Calculated properties

Calculations on Ag2Ga2LaSr (P-3m1) with DFT-LDA yield a computed band gap of 0.00 eV. With r2SCAN meta-GGA, we obtain for Zn3Al (C2/m) (+1% biaxial strain in the (010) plane) a computed band gap of 0.00 eV. With HISS+SOC, we obtain for S7SeTa2W2 (P3m1) a computed band gap of 0.00 eV. With DFT (PBEsol), we obtain for Au3Cu (Pm-3m) (-4.5% uniaxial strain along [111]) a computed band gap of 0.00 eV. When unstrained Au3Cu (ordered L1_2, Pm-3m) is measured, the band gap is 0 eV (metallic, no gap). With HSE06 hybrid DFT, we obtain for Cu3Au-type Ir3Nb (+2% uniaxial strain along [110]) a computed band gap of 0.00 eV. With HSE06 hybrid DFT, we obtain for CoScSi (P4/nmm) (on the lattice of LuCoSi) a computed band gap of 0.00 eV. Calculations on As4GaIn4P (Imm2) (-2.4% uniaxial strain along [010]) with HSE06 hybrid DFT yield a computed band gap of 0.57 eV. With rMGGAC, we obtain for ordered ZnS0.6Te0.4 (I-4m2) a computed band gap of 2.20 eV. Calculations on As4MoTaW2 (Pmm2) with HSE06 hybrid DFT yield a computed band gap of 0.00 eV. Calculations on BaN2 (I4/mmm) (on the lattice of SrN2) with DFT-LDA yield a computed band gap of 0.00 eV. With HSE06 hybrid DFT, we obtain for Y2ScRh3Ni3In3 (Imm2) (+1% biaxial strain in the (010) plane, other dimensions held) a computed band gap of 0.00 eV. Calculations on AuBa2CoN (P4/mmm) with WC yield a computed band gap of 0.00 eV. With DD-RSH-CAM, we obtain for AlAs3GaIn2P (Cm) (-2% biaxial strain in the (001) plane) a computed band gap of 1.37 eV. With HSE06 hybrid DFT, we obtain for Ba2BiTaO6 (C2/m) a computed band gap of 3.54 eV. As measured, Ba2BiTaO6 (R-3) has a band gap of 3.2 eV (film, 40 nm, optical absorption). With GLLB-SC, we obtain for wurtzite boron monoarsenide (at 12 GPa) a computed band gap of 1.52 eV. When BAs (zincblende, F-43m) at ambient pressure is measured, the band gap is 1.82 eV. Calculations on CuV2 (Fmmm) with rev-vdW-DF2 yield a computed band gap of 0.00 eV.